DFT results

- cobalt (Co) in Fd-3m, #227: PBE density ρ 8.543 g/cc, average nearest-neighbour interatomic distance 2.431 Å, a-axis length 6.502 Å, min. NN distance for Co 2.299 Å; vs measured: Co (α): density 8.9 g/cm³ (293 K)
- NaCl-type strontium telluride: PBE computed bandgap energy 2.09 eV; vs measured: smallest direct gap 3.6 eV (optical spectroscopy)
- GeBiSbS4 in I-4m2, #119, 8 GPa: PBEsol a-axis length 5.318 Å, lattice constant c 10.33 Å, density ρ 6.041 g/cc, average nearest-neighbour interatomic distance 2.602 Å, minimum first-shell coordination distance d_min of Bi 2.659 Å, d_max from Bi to its first coordination shell 2.756 Å
- Sc5AlIn2N8 in P2, #3: PBEsol volume 11.2 A^3/atom
- lead selenide (PbSe), two-dimensional crystal, in the unit cell of SnSe: PBE EA 3.22 eV
- Li6CoMnN4 in I222, #23: PBEsol (remark: doubtful) volume 8.6 A^3/atom
- In4Al4P4Sb3As in R3m, +1% biaxial strain in the (0001) plane, other dimensions held: PBE strain-induced change in total energy 2.291 meV per atom, mean biaxial stress (tension positive) 1.312 GPa
- Cu6RuPdN2 in P4/mmm, #123: r2SCAN net magnetic moment μ 0.20 Bohr magnetons per atom
- YZrPt4 in F-43m, #216: PET-OMat-S (machine-learned potential) volume 18.3 A^3/atom
- tetragonal BaFe2As2 in I4/mmm, +2.4% biaxial strain in the (001) plane, other dimensions held: r2SCAN computed bandgap energy 0.00 eV; vs measured: unstrained BaFe2As2 (phase not stated): band gap 0 eV (a metal, no gap)
- vanadium ditelluride (VTe2), two-dimensional crystal, in the unit cell of MoTe2: PBEsol net magnetic moment μ 0.30 Bohr magnetons per atom
- Ba2SrSn3O9 in P4/mmm: RPBE computed bandgap energy 0.48 eV
- NbWIr6 in P-6m2, #187, uniaxially strained by +2% along [0001], zero transverse strain: revPBE DOS near E_F (about ±0.2 eV) 0.476 states/eV per atom
- Rb2Sn2O3 in R-3m, #166: PBE volume 24.6 A^3/atom; vs measured: volume 23.07 Å³/atom (diffraction)
- LiMnAsO4 in I-4: mBJ net magnetic moment μ 0.71 Bohr magnetons per atom
- ScNbN2O in Cmmm, #65: PBE (remark: without LO-TO splitting) highest optical phonon frequency at Γ 829 1/cm